Simulation summary

rhombohedral AlNiIrCu (R3m) by SevenNet-l3i5 (machine-learned potential) (remark: without LO-TO splitting) → highest optical phonon frequency at Γ 344 cm⁻¹
monoclinic Mg2Cd3Se4Te (Cm) by PET-OMat-S (machine-learned potential) (remark: without LO-TO splitting) → highest optical phonon frequency at Γ 278 cm⁻¹
Sr2ZrTiO6 (Amm2) by MACE-MPA-0+D3(BJ) (machine-learned potential) (remark: without LO-TO splitting) → highest optical phonon frequency at Γ 792 cm⁻¹
hexagonal boron nitride (BN) (P-6m2), +3% biaxial strain in the (0001) plane by r2SCAN+rVV10 (remark: without LO-TO splitting) → highest optical phonon frequency at Γ 1208 cm⁻¹ [measured: unstrained BN (hexagonal, AA' stacking, P63/mmc): highest zone-centre phonon = 1366 cm⁻¹ (Raman spectroscopy)]
cubic PtCoMoTi (F-43m) by EAM (force field) (remark: not the ground state; without LO-TO splitting) → highest optical phonon frequency at Γ 254 cm⁻¹
orthorhombic AgAuPd2 (Pmm2) by SevenNet-0 (machine-learned potential) (remark: without LO-TO splitting) → highest optical phonon frequency at Γ 167 cm⁻¹
monoclinic W2AlLiO8 (P2) by PET-OMAD-S (machine-learned potential) (remark: without LO-TO splitting) → highest optical phonon frequency at Γ 920 cm⁻¹
trigonal Al4Se3S (P3m1), +1.6% biaxial strain in the (0001) plane, other dimensions held by PBE+D3(BJ) (remark: without LO-TO splitting) → highest optical phonon frequency at Γ 462 cm⁻¹
trigonal Ge3Sb4 (P31c) by PET-MAD-S 1.6 (machine-learned potential) (remark: without LO-TO splitting) → highest optical phonon frequency at Γ 224 cm⁻¹
Pd2Au (Immm), +6.75% shear strain between [100] and [010] by PBE (remark: without LO-TO splitting) → highest optical phonon frequency at Γ 181 cm⁻¹
trigonal AlBNP (P3m1), +2% biaxial strain in the (0001) plane by PW91 (remark: without LO-TO splitting) → highest optical phonon frequency at Γ 816 cm⁻¹
monoclinic SnSi3 (P2_1/m), on the lattice of GeSi3 by r²SCAN (remark: without LO-TO splitting) → highest optical phonon frequency at Γ 551 cm⁻¹
cubic barium metatitanate, -1.6% biaxial strain in the (001) plane by PBEsol (remark: without LO-TO splitting) → highest optical phonon frequency at Γ 493 cm⁻¹ [measured: unstrained BaTiO3 (tetragonal perovskite, P4mm): highest zone-centre phonon = 520 cm⁻¹ (powder, 300 K, Raman spectroscopy)]
α-moly disilicide, +1.2% uniaxial strain along [001] by PET-MAD-S 1.6 (machine-learned potential) (remark: without LO-TO splitting) → highest optical phonon frequency at Γ 404 cm⁻¹ [measured: unstrained MoSi2 (I4/mmm): highest zone-centre phonon = 440 cm⁻¹ (Raman scattering)]
In3GaSbP3 (R3m), -1% biaxial strain in the (0001) plane by PBE (remark: without LO-TO splitting) → highest optical phonon frequency at Γ 298 cm⁻¹
trigonal ScInN2 (P3m1) by r²SCAN (remark: without LO-TO splitting) → highest optical phonon frequency at Γ 570 cm⁻¹